Simulation summary

| compound | space group | system | functional | result | expt. |
|---|---|---|---|---|---|
| orthorhombic Sr3Sn5 | Cmcm, no. 63 | - | r²SCAN | lattice constant a 10.73 angstrom; b-axis length 8.665 angstrom; unit-cell parameter c 10.93 angstrom; ρ_calc 5.595 g/cc; average nearest-neighbor distance 3.158 angstrom; average distance d_avg from Sr to the 9 nearest atoms 3.546 angstrom | a = 10.644, b = 8.588, c = 10.895 Å (structure refinement, on the paper's own axes) |
| Cd8SSeTe6 | R3m | - | HSE | lattice constant a 4.545 angstrom; unit-cell parameter c 89.13 angstrom | - |
| rhombohedral Hf3Ti4N7 | R-3m, no. 166 | carbon-for-nitrogen substitution (site 1 of 4), with 14.3% carbon | r²SCAN | lattice constant a 3.110 angstrom; unit-cell parameter c 52.85 angstrom; average distance from the impurity site to the 6 nearest atoms 2.200 angstrom; per-atom volume change ΔV/V0 0.964 % | - |
| orthorhombic Bi2WO6 | Aea2, no. 41 | - | HSE | lattice constant a 5.491 angstrom; b-axis length 16.68 angstrom; unit-cell parameter c 5.544 angstrom | Bi2WO6 (Aea2): a = 5.461 Å (nanostructure, powder XRD, on the paper's own axes) |
| monoclinic CaTa2O6 | C2/m, no. 12 | - | r²SCAN | lattice constant a 9.977 angstrom; b-axis length 3.817 angstrom; unit-cell parameter c 7.241 angstrom | - |
| tetragonal CdAl2Te4 | P-42m, no. 111 | zinc-for-aluminum substitution, 1 in every 8 substituted | r²SCAN | lattice constant a 5.968 angstrom; unit-cell parameter c 6.448 angstrom; average distance from the impurity site to the 4 nearest atoms 2.668 angstrom; per-atom volume change ΔV/V0 -0.287 % | - |
| RhPt9Ni2 | P4/mmm | - | r²SCAN | lattice constant a 3.872 angstrom; unit-cell parameter c 11.62 angstrom | - |
| tetragonal CdHg3Te4 | I-42m, no. 121 | - | r²SCAN | lattice constant a 6.572 angstrom; unit-cell parameter c 13.15 angstrom | - |